Computed values

Formula & Space group & Case & Functional & Remark & Static dielectric constant & measured \\
\hline
GaAlO$_3$ & R32 & - & DFT (LDA) & - & 11.9 & - \\
MgZn$_2$Se$_3$ & P3m1 & - & DFT-PBEsol & - & 9.3 & - \\
CaZnO$_2$ & R3m & - & DFT-PBEsol & - & 10.1 & - \\
Li$_4$NCl & R$\bar{3}$m & biaxial ε$_∥$ = -1%, (0001) plane & DFT-PBEsol & - & 9.2 & - \\
O2-LiCoO2 & P63mc & -0.75% biaxial strain in the (0001) plane & DFT-PBEsol & doubtful & 15.3 & - \\
β-Na$_3$PS$_4$ & - & - & DFT-PBEsol & - & 11.3 & - \\
HfTiO4 & Pmc21 & +1.5% biaxial strain in the (100) plane & DFT-PBEsol & doubtful: two programs disagree under PBEsol & 15.4 & unstrained HfTiO4 (alloy, Pbcn): static permittivity 33 (293 K, dielectric measurement at 1 kHz) \\
ordered Ge$_{0.5}$Si$_{0.5}$O$_2$ & F$\bar{4}$3m & - & DFT-PBEsol & - & 4.3 & - \\
AlBN$_2$ & P3m1 & - & DFT-PBE & - & 9.9 & - \\
LiNbO3-type LiTaO$_3$ & - & - & DFT-PBEsol & - & 40.5 & static permittivity 43 (300 K, at 1 MHz) \\
Mg$_2$ZnO$_3$ & Pmmm & at 6 GPa & DFT-PBEsol & - & 12.2 & - \\
WSSe & P$\bar{3}$m1 & - & PBE+D3(BJ) & - & 12.5 & - \\
15R-SiC & R3m & - & DFT-PBE & - & 10.5 & static permittivity 9.7 (15R, in the basal plane) \\
ZrGeO$_4$ & Cmmm & - & DFT-PBEsol & - & 24.4 & - \\
Al$_5$C$_3$N & P6$_3$/mmc & -2% strain applied along the [0001] axis & DFT-PBEsol & - & 17.2 & - \\
wurtzite CdS & P6$_3$mc & at 4 GPa & DFT-PBE & doubtful & 9.1 & CdS (hexagonal, P63mc) at ambient pressure: static permittivity 8.9 (single crystal) \\
MgBe2N2 & P-3m1 & - & DFT-r2SCAN & - & 11.6 & - \\
Ga$_2$AlN$_3$ & P3m1 & +0.8% strain applied along the [0001] axis & DFT-PBEsol & - & 9.8 & - \\
BC$_2$N & P222$_1$ & biaxial ε$_∥$ = -0.8%, (010) plane & DFT-PBE & - & 6.7 & - \\
PbFCl-type SrFBr & - & - & DFT-PBE & - & 10.0 & - \\
LaLuO$_3$ & P3m1 & +1.5% (0001) biaxial strain, out-of-plane dimension fixed & DFT-PBEsol & - & 23.8 & unstrained LaLuO3 (perovskite, Pnma): static permittivity 22 (single crystal) \\
eitelite Na$_2$MgC$_2$O$_6$ & - & at 7.5 GPa & DFT-PBE & - & 6.0 & - \\
alpha-quartz SiO2 & P3221 & - & DFT-r2SCAN & - & 4.5 & static permittivity 4.52 (quartz) \\
K2HF & P4/mmm & +2% biaxial strain in the (110) plane & DFT-PBEsol & - & 8.3 & - \\